Mg3InGaO6 in R3m by GGA-PBEsol (remark: doubtful) => hole effective mass (harmonic mean over directions) 2.191 m₀
Y2Rh3Ge in R-3m by r2SCAN meta-GGA => a-axis lattice constant 5.571 Å, c-axis lattice parameter 11.82 Å, volumetric mass density 8.768 g/cm3, ⟨d$_{NN}$⟩ 2.661 Å; vs experiment: a = 5.552, c = 11.82 Å (X-ray diffraction)
monoclinic Na$_2$YBiTeSe$_3$ in Pm by PET-MAD-S 1.6 (machine-learned potential) => G$_H$ 22.02 GPa, E$_{VRH}$ 54.31 GPa, highest Γ-point phonon frequency of the simulation cell 191.2 cm⁻¹, ΔE$_{mix}$ vs. P2/m Na$_2$YBiSe$_4$ and P2/m Na$_2$YBiTe$_4$ 8.069 meV/atom, ν$_{VRH}$ 0.233, longitudinal wave speed c$_L$ in a polycrystal 3.467 km/s
Pt2SiGe3 in P3m1 by optB88-vdW (remark: without LO-TO splitting) => maximum zone-center phonon frequency (no LO-TO splitting) 387 cm⁻¹
monoclinic Ba$_2$SrCdS$_4$ in P2/m by HSE06 hybrid DFT => calculated minimum direct band gap 2.847 eV, hole effective mass (harmonic mean over directions) 0.646 m₀
rhombohedral In$_4$Al$_4$NAs$_7$ in R3m by HISS => calculated bandgap 0.34 eV
monoclinic BaCaN$_4$ in C2, (001)-plane biaxial strain: -2% by GGA-PBEsol => DOS near E$_F$ (about ±0.2 eV) 0.452 states/eV per atom, strain energy E$_s$ 3.424 meV/atom, mean in-plane stress σ$_∥$ (positive = tensile) -1.824 GPa
BaCaSb in P4/nmm by HSE12s => atomic volume 37.5 Å³/atom
monoclinic HfTiSe$_2$Te$_2$ in P2/m by PBEsol+DMFT => maximum long-time d-shell magnetic moment in the paramagnetic phase 0.098 μB, max. instantaneous d moment 1.507 μB, quasiparticle mass renormalization 1.113
monoclinic Pb$_2$Sn$_2$HgSe$_5$ in Cm by r²SCANh => atomic volume 28.5 Å³/atom
trigonal Hf$_2$TaSe$_3$Te$_3$ in P3m1, (0001)-plane biaxial strain: -3% by r²SCAN+D3(BJ) => calculated bandgap 0.00 eV
tetragonal CuAgCoBr$_4$ in I-4, uniaxial strain ε = +3% along [110] by LDA+U => maximum local spin moment 2.626 μB